Calculated properties

Formula & Symmetry & System & lab value & Theory & Remark & Energy of formation [eV per atom] \\
\hline
HfZrS3O & Immm & Imm2 order with 57% unlike pairs & - & PBE & - & -1.80 \\
Fe$_{6}$Co$_{5}$Ni & Pmmm & - & - & rSCAN & doubtful: it includes the strain energy of another functional's geometry & -0.16 \\
orthorhombic potassium bismuth fluoride (KBiF4) & Cmmm, no. 65 & - & - & r2SCAN & - & -2.66 \\
Sn$_{2}$NCl & R$\bar{3}$m & - & - & PBE & - & 0.04 \\
cubic SrTiO3 & Pm-3m & - & formation enthalpy -1653 kJ/mol (perovskite, galvanic cell measurements) & PBEsol & - & -3.26 \\
Zr$_{4}$CdSnC$_{2}$ & P$\bar{6}$m2 & - & - & SevenNet-l3i5 (machine-learned potential) & - & -0.70 \\
Mo3FeN4 & P2/m & - & - & MACE-MPA-0 (machine-learned potential) & - & -0.30 \\
NaGdSi$_{2}$O$_{6}$ & P$\bar{1}$ & - & - & PBE+U & - & -3.31 \\
NaCdSb & P4/nmm & - & - & PBEsol & - & -0.30 \\
MgTl$_{2}$C$_{2}$ & P$\bar{3}$m1 & - & - & PBE & - & 1.26 \\
Al$_{5}$P$_{3}$As$_{2}$ & I$\bar{4}$m2 & - & - & LAK & doubtful: it includes the strain energy of another functional's geometry & -0.68 \\
HfSnCl8 & P2 & - & - & PET-MAD-S 1.6+D3(BJ) (machine-learned potential) & - & -1.66 \\
PtAu & R$\bar{3}$m & - & - & rSCAN & - & 0.03 \\
HfZrN$_{2}$ & P$\bar{6}$m2 & - & - & PET-MAD-S 1.6 (machine-learned potential) & - & -1.95 \\
AuCrTe2 & P-3m1 & - & - & RPBE & not the ground state; doubtful: it includes the strain energy of another functional's geometry & -0.05 \\
La$_{5}$N$_{4}$Sb & C2/m & - & - & PBE+D3 & - & -1.24 \\